First-principles data

- CdMn3Te4 [P-3m1], at p = 6 GPa: PBE volume change -10.14 %
- AuCuSn2 [P-3m1]: PBEsol cell parameter a 4.231 Å, unit cell dimension c 5.234 Å, volumetric mass density 10.19 g/cm^3, average nearest-neighbor distance 2.668 Å, minimum first-shell distance around Cu 2.617 Å, first-shell Cu bond distance (max.) 2.720 Å [experiment: a = 4.26, c = 5.269 Å (single crystal, X-ray diffraction)]
- ordered Hf0.25Zr0.75N [Cmmm], +2.25% shear deformation between [100] and [001]: optB88-vdW DOS near E_F (about ±0.2 eV) 0.335 states/eV per atom
- AlB2N3 [Fmm2]: rev-vdW-DF2 cell volume per atom 10.1 Å^3/atom
- GeTiO4 [Cmmm]: PBEsol (remark: doubtful) average high-frequency dielectric constant 5.975, directionally averaged long-wavelength refractive index 2.444
- InGaSe2 [P-6m2], -0.8% biaxial strain in the (0001) plane: r2SCAN+D3(BJ) cell parameter a 3.850 Å, unit cell dimension c 16.63 Å, volumetric mass density 5.327 g/cm^3, average nearest-neighbor distance 2.533 Å, minimum first-shell distance around Ga 2.434 Å, first-shell Ga bond distance (max.) 2.486 Å
- Sc3B5As8 [Pm]: PBE DOS near E_F (about ±0.4 eV) 0.276 states/eV per atom
- Ruddlesden-Popper strontium orthostannate [I4/mmm], biaxially strained by +0.75% in the (001) plane: LAK calculated E_g^dir 3.753 eV [experiment: unstrained Sr2SnO4 (Cmce): optical gap 4.6 eV (roughly, at an unstated temperature, by optical absorption)]
- MgCd3Zn4O8 [P3m1], biaxially strained by -2% in the (0001) plane: PBEsol (remark: doubtful: the gap is so narrow that the bands may be inverted) electron effective mass 0.08 m_0
- Ru3RhCo2Al6 [Cmmm], +1.6% (001) biaxial strain, out-of-plane dimension fixed: r²SCAN DOS near E_F (about ±0.4 eV) 0.535 states/eV per atom, strain energy per atom 9.599 meV per atom, mean in-plane stress σ_∥ (positive = tensile) 7.531 GPa
- ordered Sn0.2Si0.8C [R3m], +4.5% shear deformation between [1-100] and [0001]: PBE average nearest-neighbor distance 1.910 Å, minimum first-shell distance around Sn 2.054 Å, first-shell Sn bond distance (max.) 2.218 Å
- CSi5 [P-6m2], biaxially strained by +0.5% in the (0001) plane: GFN1-xTB (tight binding) DOS near E_F (about ±0.4 eV) 0.133 states/eV per atom, strain energy per atom 0.529 meV per atom, mean in-plane stress σ_∥ (positive = tensile) 0.966 GPa
- W3MoSe4Te4 [P3m1], biaxially strained by -1% in the (0001) plane: rev-vdW-DF2 cell volume per atom 22.7 Å^3/atom
- NaO (sodium peroxide) [P-62m]: HSE06@PBE calculated E_g^dir 4.423 eV
- Fe2CoNi [Fm-3m], at p = 6 GPa: PBEsol DOS near E_F (about ±0.2 eV) 1.448 states/eV per atom, average v_F 1.993 10⁵ m/s, spin polarisation in the vicinity of the Fermi level -79.41 %, largest local spin magnetic moment μ_spin 2.643 μ_B
- ordered Hf0.5Zr0.5O2 [P-4m2]: CHGNet 0.3.0 (machine-learned potential) cell volume per atom 11.5 Å^3/atom
- Al2SbAs [Pmn21]: LDA formation energy -0.28 eV atom⁻¹
- Ta4Mo2RuCo [R-3m], biaxially strained by +1% in the (0001) plane: PBEsol cell parameter a 4.492 Å, unit cell dimension c 21.57 Å, volumetric mass density 14.22 g/cm^3, average nearest-neighbor distance 2.675 Å, minimum first-shell distance around Co 2.672 Å, first-shell Co bond distance (max.) 2.740 Å
- Zr4CAs4 [I4/mmm]: PBEsol cell parameter a 4.620 Å, unit cell dimension c 21.68 Å, volumetric mass density 4.855 g/cm^3, average nearest-neighbor distance 2.503 Å
- ordered Ta0.8Nb0.2N [P-6m2]: PBE DOS near E_F (about ±0.2 eV) 0.037 states/eV per atom
- ordered Sn0.5Ge0.25Si0.25 [Pmm2], ε_[100] = -2.25%, uniaxial: PBEsol calculated band gap E_g 0.00 eV
- YBiIn2O6 [P-3m1], +3% biaxial strain in the (0001) plane: PBEsol cell parameter a 3.781 Å, unit cell dimension c 12.06 Å, volumetric mass density 6.934 g/cm^3, average nearest-neighbor distance 2.156 Å, minimum first-shell distance around In 2.064 Å, first-shell In bond distance (max.) 2.184 Å
- cubic barium stannate: GW (G0W0 from PBE) calculated band gap E_g 1.31 eV [experiment: band gap 3.1 eV (perovskite)]
- LaLuGa2O6 [I-42m]: r²SCAN cell volume per atom 11.2 Å^3/atom